C6H2B2Cl2Te4 in P-1 (at 2 GPa) was studied in r2SCAN+D3(BJ), where its conduction-band effective mass equals 0.71 mₑ.
Within GGA-PBEsol, MnFe3Al2 in Cmmm is found to have a lattice parameter along the a axis of 4.006 Å, a b-axis length of 11.96 Å, a lattice parameter c of 2.799 Å, a density ρ of 6.845 g/cm^3, a mean NN distance of 2.407 Å and a shortest center-to-vertex distance in the Mn coordination polyhedron of 2.379 Å.
Within GGA-PBEsol, Nb3VAu2 in Pm is found to have a near-Fermi-level density of states (DOS, window half-width ≈ 0.4 eV) of 0.703 states/eV per atom.
TaNb4CrC3 in Cm was studied in SevenNet-0 (machine-learned potential) (remark: without LO-TO splitting), where its maximum zone-center phonon frequency (no LO-TO splitting) equals 623 cm-1.
In3CdBi in P21/m was studied in GGA-PBEsol, where its mean atomic volume equals 26 Å3/atom.
Within rev-vdW-DF2, PbCd3Se2S2 in P1 (68% unlike-species pairs, P1 ordering) is found to have a directionally averaged hole effective mass (harmonic mean) of 0.786 mₑ.
Within MACE-MPA-0 (machine-learned potential), SrMnZnAs in P4/nmm is found to have an elastic tensor component C44 of 9.97 GPa, a VRH Poisson's ratio of 0.334, an isotropic aggregate V_P of 3.895 km/s, a polycrystalline transverse sound velocity of 1.945 km/s and a Debye temperature from elastic wave velocities of 235.5 K.
Within GGA-PBEsol, In4Ga2Sb3As3 in P-4m2 is found to have a wavenumber of the lowest-lying optical phonon at the Brillouin zone centre (negative if imaginary) of 29.05 cm-1.
Within HSE06+BSE, ordered CdHf0.5Ti0.5O3 in R3 (+1.5% [0001] uniaxial strain) is found to have a refractive index at 589 nm including excitonic effects of 2.303.
Within r²SCAN, Rb2GeH5F in I4mm is found to have an enthalpy of formation of -0.6 eV atom⁻¹.
Within HSE, tetragonal InTe in I4/mcm is found to have a theoretical VBM–CBM gap of 0.3 eV. In experiments on InTe (I4/mcm), the band gap is 0.22 eV (polycrystal, optical absorption).
Within DFT-LDA, calcite-type FeBO3 (-1% [0001] uniaxial strain) is found to have a total magnetic moment per atom of 0.0 Bohr magnetons per atom.
Au6In2Ag in C2/m was studied in GGA-PBEsol, where its lattice parameter along the a axis equals 5.060 Å, its b-axis length equals 14.81 Å, its lattice parameter c equals 4.934 Å, its density ρ equals 15.58 g/cm^3, its mean NN distance equals 2.833 Å and its angle β between the conventional lattice vectors a and c equals 118.9 °.
Within r²SCAN, CsRuO3 in R-3m is found to have a density ρ of 5.460 g/cm^3, a mean NN distance of 2.162 Å, a lattice parameter along the a axis of 5.433 Å and an average distance from the Cs site to its 6 nearest neighbors of 2.996 Å.
Within HSE06+D3, C5FeO5 in C2/c (under biaxial strain of +1.2% in the (100) plane) is found to have a theoretical VBM–CBM gap of 4.9 eV.
Cu2HgPbS2Te2 in Fmm2 was studied in GGA-PBEsol, where its near-Fermi-level density of states (DOS, window half-width ≈ 0.2 eV) equals 0.388 states/eV per atom.